Simulation summary

* Pb₂CdSn₂S₅ (space group R3̄m), -0.5% biaxial strain in the (0001) plane: hybrid DFT (HSE06) computed band gap 0.55 eV
* SnSbSe (space group Pnna), on the lattice of SnAsSe: rev-vdW-DF2 mean electron mass 0.19 m_e
* body-centered tetragonal niobium dioxide (space group I4₁/a), +0.5% biaxial strain in the (001) plane: DFT (r2SCAN) volume 11.8 Å³/atom; vs measured: unstrained NbO2 (I41/a): volume 11.68 Å³/atom (diffraction)
* Ga₃AlPAs₃ (space group Pmm2), -1.5% uniaxial strain along [100]: PET-OMat-S (machine-learned potential) volume 22.8 Å³/atom
* BaAg2AlS4 (space group I-42m): DFT (r2SCAN) volume 22.9 Å³/atom
* V5C3P2 (space group R-3m): PET-OMAD-S (machine-learned potential) lowest optical phonon at the zone centre (negative if imaginary) 136.3 cm⁻¹
* spinel trinickel tetraselenide, +1% biaxial strain in the (001) plane: PBEsol+DMFT computed band gap 0.00 eV; vs measured: unstrained Ni3Se4 (C2/m): band gap 0 eV (metallic, no gap)
* Hf3NbSe7Te (space group P3m1): optB88-vdW density of states within about 0.4 eV of the Fermi level 0.272 states/eV per atom
* TiNbAl₆ (space group Cmme): LAK reflectance at 589 nm 51.57 %, refractive index at 589 nm 4.552, extinction coefficient at 589 nm 2.603, refractive index at 193 nm 1.337, extinction coefficient at 193 nm 3.285
* B-Ta2O5 (space group C2/c), +1.5% uniaxial strain along [100]: hybrid DFT (HSE06) volume 12.1 Å³/atom; vs measured: unstrained Ta2O5 (Pmmm): volume 12.73 Å³/atom (diffraction)
* CsNa₂Sb (space group R3m): SevenNet-0 (machine-learned potential) elastic constant C44 4.96 GPa, Poisson's ratio (Hill average) 0.258, longitudinal speed of sound in a polycrystal 2.604 km/s, transverse speed of sound in a polycrystal 1.488 km/s, elastic Debye temperature 139.9 K
* Fe3CoPt4Ni4 (space group Pmm2): DFT (PBEsol) longest distance from Pt to its first shell of neighbours 2.643 Å
* ScAl3N4 (space group Amm2), Amm2 order: DFT (PBEsol) volume 11.4 Å³/atom
* La2YMn4Sn4 (space group Immm), at 2 GPa: DFT (r2SCAN) (remark: not the ground state) net moment 1.49 μB/atom
* TiSnTaS6 (space group P3m1), +1% uniaxial strain along [11-20]: HSE06+D3(BJ) density of states within about 0.2 eV of the Fermi level 0.228 states/eV per atom, energy relative to the unstrained cell 0.830 meV/atom, uniaxial stress, positive in tension 1.457 GPa
* Sn3Zr2SSe9 (space group P3m1): HSEsol computed smallest direct gap 1.549 eV
* Mn₃FeCo₂Ni₆ (space group Pmm2), +1% biaxial strain in the (001) plane: PBEsol+DMFT computed band gap 0.00 eV
* O (space group P42/mnm), at 2 GPa: DFT (LDA) net moment 0.98 μB/atom
* La₃Ag₂NiSn₃ (space group P6̄2m): DFT (r2SCAN) bulk modulus 70 GPa
* TaPt₅ (space group P4/mmm): PBEsol+SOC computed band gap 0.00 eV
* Mg4Sb2N (space group I4/mmm): PET-OMat-S (machine-learned potential) energy of formation -0.48 eV/atom
* V2Co3Ni3 (space group Pmmm): DFT (PBEsol) density of states within about 0.2 eV of the Fermi level 0.706 states/eV per atom, spin polarisation near the Fermi level -38.98 %, largest spin moment on one atom 0.302 μB
* NaSeO₄ (space group P1̄): MACE-MPA-0 (machine-learned potential) volume 15.2 Å³/atom
* Au4NiCd (space group P4/mmm): hybrid DFT (HSE06) computed band gap 0.00 eV
* YNi₂Sb (space group P6₃/mmc): MS0 volume 17.3 Å³/atom
* W₂CrSe₄Te₂ (space group P3m1), +1.5% biaxial strain in the (0001) plane: r²SCAN+rVV10 strain normal to the (0001) plane -0.582 %
* ordered AlP₀.₅As₀.₅ (space group P1): GFN1-xTB (tight binding) energy relative to the I-42d order 3.428 meV/atom
* Mg4Li3Ge (space group R-3m): DFT (r2SCAN) density of states within about 0.2 eV of the Fermi level 0.317 states/eV per atom
* V₂MoAl (space group P4₂/mmc): hybrid DFT (HSE06) density of states within about 0.2 eV of the Fermi level 0.785 states/eV per atom
* Cu7Sb (space group Fm-3m): GFN1-xTB (tight binding) volume 14.3 Å³/atom
* VCu (space group P4/mmm): DFT (r2SCAN) density 7.743 g/cm³, mean distance from the Cu site to its 12 nearest neighbours 2.597 Å
* Sr₂Ca₂Sb₂S (space group I4/mmm), +4.5% shear strain between [001] and [110]: MS-PBEl computed band gap 1.10 eV